First-principles data

## Ni7 Zn3 (C2/m), cell parameters taken from Ni7Cu3
BEEF-vdW results
magnetic moment: 0.17 μ_B/atom

## Ca1 Mn2 O5 (Pmmn)
MS2 results
magnetic moment: 0.00 μ_B/atom

## Ba2 Ni1 O6 Re1 (Fm-3m)
r2SCAN results
magnetic moment: 0.30 μ_B/atom
experimental value: saturation moment per atom 0.1 μB

## B2 Co3 Dy1 (P6/mmm)
OFR2 results
magnetic moment: 0.82 μ_B/atom
experimental value: saturation moment per atom 1.267 μB (5 K, SQUID magnetometry)

## BaNaNiF6 (C2), on the lattice of BaCuNiF6
HSE06 results
magnetic moment: 0.11 μ_B/atom

## Cd12 Gd3 Mg1 (P-6m2)
PBEsol results
magnetic moment: 1.37 μ_B/atom

## Cl1 Fe1 Mo1 S4 (P4/nmm)
TASK results
magnetic moment: 0.00 μ_B/atom

## CaMgCo4 (F-43m), +1.5% uniaxial strain along [001], other dimensions held
PBEsol results
magnetic moment: 0.93 μ_B/atom